DFT results

| compound | symmetry | case | method | remark | result | observed |
|---|---|---|---|---|---|---|
| wurtzite InP | P63mc, hexagonal | [0001] axis strained uniaxially by +2% | HSE06@PBE | - | computed smallest valence-to-conduction band gap at the same k-point 1.128 eV | InP (P63mc): band gap 1.42 eV (nanostructure, 300 K, photoluminescence) |
| Se | C2/m | at 4.5 GPa | r2SCAN+D3(BJ) | - | computed energy gap 0.00 eV | Se (hexagonal, P3121) at ambient pressure: band gap 1.79 eV (polycrystal, 298 K, indirect, from fit to absorption edge, photovoltaic absorption edge) |
| InS | I4/mcm, tetragonal | - | PBE | doubtful: it includes the strain energy of another functional's geometry | ΔHf -0.44 eV/atom | InS (Pnnm): formation enthalpy -33 kcal/mol (298 K) |
| WSeTe | P-6m2, hexagonal | - | rev-vdW-DF2 | - | D_calc 9.385 g/cc; average distance from each atom to its closest neighbor 2.647 angstrom; cell parameter a 3.421 angstrom; mean W-site bond distance (CN = 6) 2.647 angstrom | - |
| PbAl2TiO6 | P4/mmm, tetragonal | - | r2SCAN | doubtful | me* 1.23 m_0 | - |
| CdMn2Te3 | P3m1, trigonal | [0001] axis strained uniaxially by -2% | PBE | - | DOS within ~0.4 eV of EF 0.307 states/eV per atom; largest on-site spin moment 4.081 μB; total energy per atom referenced to zero strain 1.548 meV per atom; uniaxial stress (tension positive) -0.991 GPa | - |
| Mn2BiCl | P3m1, trigonal | - | revPBE | - | largest on-site spin moment 4.016 μB | - |
| Cu3HgC | Pm-3m, cubic | -1.2% biaxial strain parallel to (001) | MACE-MPA-0 (machine-learned potential) | - | cell volume per atom 12.6 Å³ per atom | - |
| AlGa4As5 | I-4, tetragonal | - | PBEsol | - | wavenumber of the lowest-lying optical phonon at the Brillouin zone centre (negative if imaginary) 86.81 cm-1 | - |
| YHf2Zr | P-6m2, hexagonal | at p = 1 GPa | vdW-DF-C09 | - | cell volume per atom 23.3 Å³ per atom | - |
| B12PbSn | P4/mmm, tetragonal | at p = 3 GPa | HSE06@PBE | - | computed smallest valence-to-conduction band gap at the same k-point 1.379 eV | - |
| Sc2Al2C2Ge | R3m, rhombohedral | - | SevenNet-0 (machine-learned potential) | - | ΔHf -0.12 eV/atom | - |
| GaAl2N3 | Cm | Cm order with 50% unlike pairs | PBE+D3 | doubtful: it includes the strain energy of another functional's geometry | relative energy vs. the Cm ordering with 44% heteroatomic pairs -3.946 meV per atom | - |
| Mn2PBiS6 | - | nanosheet | r2SCAN | doubtful | E_vac − EF 5.52 eV | - |
| Au3Na5O4 | I4/mmm | - | PBE | - | D_calc 6.504 g/cc; average distance from each atom to its closest neighbor 2.180 angstrom; cell parameter a 6.911 angstrom; unit-cell parameter c 8.231 angstrom; mean Au-site bond distance (CN = 2) 2.044 angstrom | - |
| wurtzite ZnO | P63mc, hexagonal | - | HSEsol | - | computed energy gap 2.39 eV | band gap 3.37 eV (powder, 10 K, photoluminescence) |
| Na4Au2CTe | Amm2, orthorhombic | using the Na4Au2CSe cell parameters | PBE+D3(BJ) | doubtful | DOS within ~0.2 eV of EF 0.053 states/eV per atom | - |
| CuAu-ordered GaAlN2 | P-4m2 | - | PET-OMat-S (machine-learned potential) | - | cell volume per atom 11.2 Å³ per atom | - |
| HgGa2S4 | P-42m, tetragonal | - | r2SCAN | - | cell volume per atom 22.9 Å³ per atom | HgGa2S4 (I-4): volume 22.21 Å³/atom (diffraction) |
| Sc2InAlN4 | P4/mmm, tetragonal | [001] axis strained uniaxially by -0.5% | PBEsol | - | mean transverse normal strain 0.126 % | - |
| Te3MoO12 | R-3, rhombohedral | (0001) in-plane biaxial strain of +1%, no out-of-plane cell relaxation | PBE | - | average distance from each atom to its closest neighbor 1.931 angstrom; minimum first-shell coordination distance d_min of Mo 1.911 angstrom; distance from Mo to its farthest first-shell neighbor 1.911 angstrom | - |
| ZrTi3V2N6 | Pmm2, orthorhombic | -1.6% biaxial strain parallel to (001) | GFN1-xTB (tight binding) | - | cell volume per atom 8.5 Å³ per atom | - |
| calcite CaCO3 | - | - | r2SCAN | - | total-energy difference E − E_Pnma -12.71 meV per atom | - |
| Mo4GaSe4S4 | Cm | -2.25% uniaxial strain along [001] | PET-OMat-S (machine-learned potential) | - | cell volume per atom 19.1 Å³ per atom | - |
| CoAl3 | Pm-3m | -1.5% uniaxial strain along [111] | r2SCAN | - | wavenumber of the lowest-lying optical phonon at the Brillouin zone centre (negative if imaginary) 157.1 cm-1 | - |
| cubic BaTiO3 | Pm-3m | - | SCAN | - | me* 0.64 m_0 | BaTiO3 (P4mm): electron mass 6.5 m_e |
| SnSiO4 | Cc | -1% uniaxial strain along [100] | PBE | doubtful | hole eff. mass (directional harmonic avg.) 5.715 m_0 | - |
| InCl3 | - | nanosheet | PBEsol | - | valence band maximum below the vacuum level 8.13 eV | - |
| Hf2PtNiGe2 | P-4m2, tetragonal | +2% biaxial strain parallel to (001) | PBE | - | cell parameter a 4.324 angstrom; unit-cell parameter c 5.964 angstrom; D_calc 11.26 g/cc; average distance from each atom to its closest neighbor 2.599 angstrom; minimum first-shell coordination distance d_min of Pt 2.655 angstrom; distance from Pt to its farthest first-shell neighbor 2.674 angstrom | - |
| HfTi3Si8 | Imm2, orthorhombic | - | PBEsol | - | computed energy gap 0.00 eV | - |
| InGa3Al2P6 | R3 | - | PET-MAD-S 1.6+D3(BJ) (machine-learned potential) | without LO-TO splitting | highest-frequency Γ mode without LO–TO splitting 453 cm-1 | - |
| TlGaPAs | Pmm2 | +1.5% biaxial strain in the (001) plane, other dimensions held | PBEsol | - | wavenumber of the lowest-lying optical phonon at the Brillouin zone centre (negative if imaginary) 49.80 cm-1 | - |